First-principles data

Task: estimate the GGA-PBEsol result for the neutral point defect Rh_Al (next to 6 Cu and 2 Rh) in RhCuAl2 [Pmm2, No. 25] (24-atom cell, from the pure elements).
Answer: ΔE_f 0.1 eV

Task: estimate the PET-OMat-S (machine-learned potential) result for PbCdHgSn2S5 [I4mm, No. 107] (remark: doubtful: the cells may differ in a second way, such as a distortion that only some of them made, so their differences needn't come from the stated change).
Answer: cell volume per atom 24 A^3/atom

Q: What does vdW-DF-cx give for a (100) slab of rutile CrO2 [P42/mnm, No. 136] (8.9 Å film)?
A: The E_vac − E_F is 6.0 eV.

Task: estimate the PBE+D3(BJ) result for a sheet of NbWS4 [Cm, No. 8] (2 layers).
Answer: E_vac − E_F 5.9 eV

Measurements on LiNbO3 (R-3) find a volume of 11.26 Å³/atom (diffraction).
Q: What does GGA-PBE give for ilmenite-type LiNbO3 [R-3]?
A: The cell volume per atom is 11 A^3/atom.

Q: What does r2SCAN+D3(BJ) give for ordered GeSe1.5S0.5 [Cm, No. 8] (remark: doubtful: it includes the strain energy of another functional's geometry)?
A: The mixing energy relative to GeSe2 and GeS2 in the Ibam structure is 2.319 meV atom⁻¹.

In the lab, TiO2 (anatase, I41/amd) shows a smallest direct gap of 3.5 eV.
Task: estimate the GGA-PBE result for TiO2 [Pnma, No. 62].
Answer: calculated smallest direct gap 3.166 eV

Task: estimate the GGA-PBE result for a (100) slab of ordered Si0.5Ge0.5 [Iba2, No. 45] (13.5 Å film, hydrogen-capped) (remark: doubtful: it includes the strain energy of another functional's geometry).
Answer: surface energy γ relative to the bulk crystal and gas-phase H2 0.211 J/m^2

Task: estimate the LDA result for Rb2KF3 [C2/c, No. 15] (remark: doubtful: it includes the strain energy of another functional's geometry).
Answer: mixing energy relative to KF and RbF in the Fm-3m structure 6.528 meV atom⁻¹

Q: What does GGA-PBEsol give for a (001) slab of HfTi2N3 [Immm, No. 71] (9.2 Å film)?
A: The E_vac − E_F is 3.3 eV.

Task: estimate the GGA-PBEsol result for ordered Si0.5Sn0.125Ge0.375 [P21/m, No. 11].
Answer: volumetric mass density 4.124 g/cm³, avg. NN distance r_NN 2.395 angstrom, lattice parameter along the a axis 6.925 angstrom, b lattice parameter 4.000 angstrom, cell parameter along the c axis 13.26 angstrom and lattice angle β of the conventional cell 100.1 deg

Task: estimate the LDA result for a (11-20) slab of CoCu [R-3m, No. 166] (8.6 Å film).
Answer: E_vac − E_F 4.8 eV

Measurements on bulk TeO2 (amorphous) find an optical gap of 3.37 eV.
Q: What does HSE06@PBE give for a (010) slab of gamma-TeO2 (10.2 Å film)?
A: The calculated band gap is 4.1 eV.

Q: What does PBE+D3(BJ) give for the neutral point defect Zr_i in ZrSnS4 [P-3m1, No. 164] (24-atom cell, from the pure elements)?
A: The ΔE_f is -2.4 eV.

Task: estimate the HSE06 result for a (100) slab of γ-P3N5 (3.9 Å film).
Answer: calculated smallest direct gap 0.696 eV

Q: What does LDA give for a (100) slab of CrCS [Pmn21, No. 31] (4.3 Å film) (remark: doubtful: the cell's symmetry or starting geometry may have kept it from a lower structure)?
A: The surface energy per unit area is 1.3 J/m^2.

Q: What does revPBE give for a sheet of MoW3S8?
A: The electron affinity is 3.8 eV.

Task: estimate the rigid-ion Morse (force field) result for ordered Ba0.5Ca0.5SnO3 [Fm-3m, No. 225].
Answer: K_0 156 GPa

In the lab, PbTe (Fm-3m) shows a = 6.462 Å (rock salt, 300 K, synchrotron powder XRD) and a density of 8.2379 g/cm³ (single crystal, 303.2 K).
Task: estimate the GGA-PBE result for rock-salt PbTe.
Answer: lattice parameter along the a axis 6.563 angstrom, volumetric mass density 7.868 g/cm³, avg. NN distance r_NN 3.281 angstrom and average distance from Pb to its 6 nearest neighbors 3.281 angstrom

Task: estimate the GGA-PBEsol result for a (0001) film of Pb3Sn (about 11 Å thick, with Cu for the outermost Pb).
Answer: E_vac − E_F 4.5 eV

Q: What does GGA-PBE give for RuCuAl2 [P4/mmm, No. 123]?
A: The DOS near E_F (about ±0.4 eV) is 0.308 states/eV per atom.

Task: estimate the revTPSS result for the (001) surface of cubic CsO4Cl [F-43m] (12.1 Å film).
Answer: ionization potential (IP) 7.0 eV

Task: estimate the GGA-PBE result for a (11-20) slab of ordered Cd0.5Zn0.5S [R3m, No. 160] (8.0 Å film).
Answer: ionization potential (IP) 6.1 eV

Task: estimate the GGA-PBEsol result for ReO3-type MoO3 [Pm-3m, No. 221] (remark: doubtful).
Answer: DOS near E_F (about ±0.4 eV) 0.196 states/eV per atom